## InAl2P3 (P3m1, no. 156)
DFT (PBEsol) results
lowest zone-centre optic mode frequency (negative when imaginary): 63.06 cm⁻¹
mean κ_lat (T = 300 K): 30.85 W/mK
300 K lattice thermal conductivity (LTC) transverse to the c axis: 37.56 W/mK
lattice thermal conductivity κL along c at 300 K: 17.44 W/mK
isotopically pure lattice thermal conductivity κ_pure at 300 K, averaged over x, y and z: 30.92 W/mK

## CdS (P63mc, no. 186)
DFT (PBEsol) results
elastic modulus C33: 96.82 GPa
elastic modulus C44: 15.06 GPa
isotropic Poisson ratio (VRH): 0.370
polycrystalline longitudinal sound velocity: 4.202 km/s
polycrystalline shear wave velocity: 1.909 km/s
Debye temperature ΘD from the average sound velocity: 219.6 K
measured: CdS (hexagonal, P63mc): Poisson's ratio = 0.38 (polycrystal, 293 K); CdS (hexagonal, class 6mm, P63mc): transverse speed of sound = 1800 m/s, or 1.8 km/s (piezoelectrically stiffened shear mode v4D); CdS (hexagonal, point group 6mm, P63mc): longitudinal speed of sound = 4500 m/s (single crystal, extensional mode); CdS (wurtzite, P63mc): Debye temperature = 219 K (0 K)

## rock-salt ScN, +1.6% uniaxial strain parallel to [110]
DFT (PBEsol) results
electronic density of states near the Fermi level (within about 0.2 eV): 0.029 states/eV per atom
strain energy per atom: 3.469 meV atom⁻¹
uniaxial stress (+ tensile, − compressive): 6.142 GPa

## fluorite-type LaH2 (Fm-3m), -0.5% biaxial strain in the (001) plane
DFT (r2SCAN) results
ρ0λ within the basal plane: 17.17 10⁻¹⁶ Ω m²
(ρλ)_c: 17.47 10⁻¹⁶ Ω m²
strain energy per atom: 0.221 meV atom⁻¹
direction-averaged in-plane stress σip (positive for tension): -0.473 GPa

## Au2PdSn (P-6m2)
MACE-MPA-0 (machine-learned potential) results
lowest zone-centre optic mode frequency (negative when imaginary): 67.58 cm⁻¹

## Sc2C (R-3m, no. 166)
DFT (r2SCAN) results
V/N: 17.7 Å³ per atom

## TiNbC (P3m1, no. 156)
vdW-DF-cx results
calculated band-gap energy: 0.00 eV

## cubic BN, (001) in-plane biaxial strain of -4.5%
PBE+D3(BJ) results
remark: without LO-TO splitting
ω_max(Γ): 1144 cm⁻¹
measured: unstrained BN (zinc blende, F-43m): highest zone-centre phonon = 1055 cm⁻¹ (UV Raman)